Calculated properties

[DFT (PBE)] tetragonal CuO(101) (P42/mmc), film 10.2 angstroms in thickness: work function Φ = 5.4 eV; vs observed: CuO (C2/c): work function 5.34 eV (photoelectric threshold of semiconductor, surface possibly not fully clean)
[PBE+D3(BJ)] trigonal NbS2 (P-3m1), two-dimensional crystal, 3 ML: work function Φ = 5.4 eV
[DFT (r2SCAN)] CNb2S2, two-dimensional crystal: work function Φ = 5.7 eV
[optB88-vdW] monoclinic MoNbS4 (Cm), two-dimensional crystal, 3 ML: work function Φ = 6.3 eV
[vdW-DF-C09] L11 CuNi(10-10) (R-3m), film 5.7 angstroms in thickness: work function Φ = 4.9 eV
[DFT (PBEsol)] TaAs (I41md), (110) surface, 7.3 Å film: work function Φ = 4.3 eV
[DFT (PBEsol)] trigonal Al2GaNi2(11-20) (P3m1), film 8.0 angstroms in thickness: work function Φ = 4.8 eV
[DFT (PBEsol)] MoSi2-type Ti2Zn(001) (I4/mmm), film 21.4 angstroms in thickness: work function Φ = 4.1 eV
[PBE+D3(BJ)] monoclinic Se4SnV (C2/m), two-dimensional crystal, 2 ML: work function Φ = 5.4 eV
[MS2] monoclinic CoGe(100), film 11.4 angstroms in thickness: work function Φ = 4.6 eV
[AM05] NbZn3, thin (111)-oriented layer, t ≈ 9 Å, outermost Zn atoms replaced with Ag: work function Φ = 4.5 eV
[DFT-LDA] tetragonal Al2CuRu(110) (P4/mmm), film 4.3 angstroms in thickness: work function Φ = 5.0 eV
[DFT (PBE)] Ba2PdO3, (100) film, about 10 Å thick, with Ca for the outermost Ba: work function Φ = 3.3 eV
[r2SCAN+rVV10] MoPt2, thin (001)-oriented layer, approximately 12 Å thick: work function Φ = 5.6 eV
[DFT (PBE)] cubic Fe(111) (Fm-3m), film 15.7 angstroms in thickness (remark: doubtful): work function Φ = 4.6 eV; vs observed: Fe (Im-3m): work function 4.81 eV ((111) face)
[PW91] orthorhombic GePdPtSi(010) (Pmc21), film 12.2 angstroms in thickness: work function Φ = 4.2 eV
[r2SCAN+SOC] monoclinic Ge2HfTi(010) (P21/m), film 11.4 angstroms in thickness: work function Φ = 3.7 eV
[DFT (PBEsol)] YAl2N3 (P-3m1), (10-10) surface, 8.1 Å film: work function Φ = 4.1 eV
[WC] NaCl-type CHf(110), film 6.6 angstroms in thickness: work function Φ = 3.3 eV; vs observed: CHf (Fm-3m): work function 4 eV
[DFT (PBE)] WCoSi (Pnma), (100) surface, 12.0 Å film: work function Φ = 4.8 eV
[DFT-LDA] skutterudite RhSb3(110), film 3.3 angstroms in thickness: work function Φ = 4.7 eV
[BLYP] orthorhombic CoNiPt2(110) (Pmmm), film 4.3 angstroms in thickness: work function Φ = 4.8 eV
[DFT (PBE)] C49 Si2Ti(001), film 8.8 angstroms in thickness: work function Φ = 4.5 eV; vs observed: Si2Ti (Fddd): work function 4 eV
[DFT (PBEsol)] OSn, F_{O} in a sheet, doped with 12.5% fluorine: work function Φ = 3.0 eV
[DFT (r2SCAN)] monoclinic Ag2CuSn(010) (P21/m), film 6.9 angstroms in thickness: work function Φ = 4.5 eV
[DFT (PBEsol)] orthorhombic GeNi(001) (Pnma), film 8.6 angstroms in thickness: work function Φ = 4.6 eV
[r2SCAN+rVV10] Fe3Ga, thin (111)-oriented layer, t ≈ 8 Å, outermost Fe atoms replaced with Mn: work function Φ = 4.5 eV
[r2SCAN+rVV10] B2 AgSc(110), film 14.4 angstroms in thickness: work function Φ = 3.8 eV
[DFT (PBEsol)] monoclinic FeS2Se2Ti2(001) (C2/m), film 15.7 angstroms in thickness (remark: doubtful): work function Φ = 4.8 eV
[DFT (PBEsol)] TiZr, thin (100)-oriented layer, ~8 Å slab cut parallel to the {11-20} planes of the hexagonal parent structure: work function Φ = 3.2 eV
[DFT (PBE)] monoclinic HfSnTe8Zr2 (P2/m), two-dimensional crystal, 1 monolayer: work function Φ = 4.9 eV
[revPBE] orthorhombic AlN3Sc2(001) (Immm), film 4.6 angstroms in thickness: work function Φ = 2.6 eV